First-principles data

hexagonal Ti3CrMo2N6 (P-6, no. 174), (0001) biaxial strain, ε = -0.75% by DFT (PBEsol) → calculated bandgap 0.00 eV
cubic Lu3GaN4 (Pm-3m, no. 221), in the Y3GaN4 lattice by DFT (PBEsol) → calculated bandgap 0.00 eV
Ti2PbC (P63/mmc), -0.75% biaxial strain in the (0001) plane by DFT (PBEsol) → calculated bandgap 0.00 eV
cubic Pb2TiSnO6 (Fm-3m, no. 225), in the Ba2TiSnO6 lattice by DFT (PBEsol) → calculated bandgap 2.41 eV
hexagonal ordered Si0.25Ge0.75 (P-6m2, no. 187) by DFT (PBE) → calculated bandgap 0.18 eV
orthorhombic BC2N (P222_1, no. 17), (010) biaxial strain, ε = -2.4% by PBE0 → calculated bandgap 4.12 eV [experimental value: unstrained BC2N (phase not stated): band gap 2.0 eV]
trigonal ordered Si0.5Ge0.5 (P3m1, no. 156), [0001] axis strained uniaxially by +1.5% by HSE06@PBE → calculated bandgap 0.72 eV [experimental value: Si0.5Ge0.5 (alloy, amorphous): optical gap 1.45 eV (film, hydrogenated a-Si,Ge:H, about 50 at.% Ge, glow discharge, Tauc plot)]
CsCl-type RbBr (Pm-3m), +2.25% uniaxial strain along [110], other dimensions held by GW (G₀W₀@PBE) → calculated bandgap 6.38 eV [experimental value: unstrained RbBr (rock salt, Fm-3m): band gap 7.2 eV (mostly low-temperature values)]
NbSnS3Se (P3m1), on the lattice of VSnS3Se by r2SCAN+rVV10 → calculated bandgap 0.00 eV
WSSe (P-6m2), -1% biaxial strain in the (0001) plane by GFN1-xTB (tight binding) → calculated bandgap 1.39 eV [experimental value: WSSe (P3m1): optical gap 1.9 eV (film, 1 layer, 0 K, photoluminescence)]
monoclinic ordered In2S2.5Se0.5 (C2, no. 5), (010) biaxial strain, ε_∥ = +2.4%, ε_⊥ = 0 by DFT (PBEsol) → calculated bandgap 0.00 eV
NaCl-type rubidium iodide, pressure: 3 GPa by GW (G₀W₀@PBE) → calculated bandgap 6.21 eV [experimental value: RbI (rocksalt, Fm-3m) at ambient pressure: band gap 6.1 eV]
trigonal ordered MoSe0.5S1.5 (P3m1, no. 156), (0001) biaxial strain, ε = -0.8% by HSE06@PBE → calculated bandgap 1.30 eV [experimental value: MoSe0.5S1.5 (alloy, P63/mmc): optical gap 1.79 eV (1 layer, photoluminescence)]
tetragonal aluminium arsenate (I-4, no. 82), (001) biaxial strain, ε = +1.6% by HSE06@PBE → calculated bandgap 6.34 eV
VWN2 (Pmm2), +1.6% biaxial strain in the (001) plane by DFT (PBE) → calculated bandgap 0.00 eV
MgGeN2 (P3m1), +1% biaxial strain in the (0001) plane by DFT (PBEsol) (remark: doubtful: the gap is so narrow that the bands may be crossed or inverted) → calculated bandgap 0.09 eV [experimental value: MgGeN2 (Pna21): band gap 4.28 eV (film, optical transmittance)]